{"compound": "C₈CoCuN₁₂", "space_group": "Cmmm, #65", "method": "HSE06", "remark": "not the ground state; doubtful: it includes the strain energy of another functional's geometry", "energy of mixing ΔE_mix (reference states: CuC₄N₆ and CoC₄N₆, both in space group P42/mnm) [meV atom⁻¹]": 83.05}
{"compound": "CdMg₄O₈Zn₃", "space_group": "P3m1, #156", "system": "Al replacing Zn (Al(Zn)) (site 2 of 3), site fraction 1/12", "method": "HSE06", "calculated maximum gap around the Fermi energy [eV]": 1.672, "calculated HOMO-LUMO gap [eV]": 0.000}
{"compound": "CuSeY₂", "space_group": "Cmcm, #63", "method": "PBEsol", "cell volume per atom [A^3/atom]": 22.2}
{"compound": "Br₂ClSc₂", "space_group": "C2/m, #12", "system": "neutral Sc self-interstitial (Scᵢ), calculated in a cell of 30 atoms", "method": "r2SCAN+rVV10", "net spin magnetisation per cell [μB]": 0.963, "largest on-site spin moment [μB]": 0.069}
{"compound": "Sc7CoBr12", "space_group": "R-3", "system": "Hf substituting for Sc (next to 5 Br and 1 Co), 14.3% Hf", "method": "SCAN", "net spin magnetisation per cell [μB]": 1, "largest on-site spin moment [μB]": 0.538}
{"compound": "BrEu₂P", "space_group": "R3̄m, #166", "system": "(101̄0)-oriented surface, d_slab = 4.9 Å", "method": "PBEsol", "total magnetic moment per atom [Bohr magnetons per atom]": 3.50}
{"compound": "BiF₄Li", "space_group": "I4₁/a, #88", "method": "r2SCAN+D3(BJ)-ATM", "cell volume per atom [A^3/atom]": 12.9, "experiment": "volume 13.25 Å³/atom (diffraction)"}
{"compound": "La2Cu3Pd3Ni4", "space_group": "Cmmm", "method": "r²SCAN", "electronic DOS in a window of about ±0.4 eV centered on the Fermi energy [states/eV per atom]": 0.702, "energy of mixing ΔE_mix (reference states: LaPd₃Ni₂ and LaCu₃Ni₂, both in space group P6/mmm) [meV atom⁻¹]": -26.42}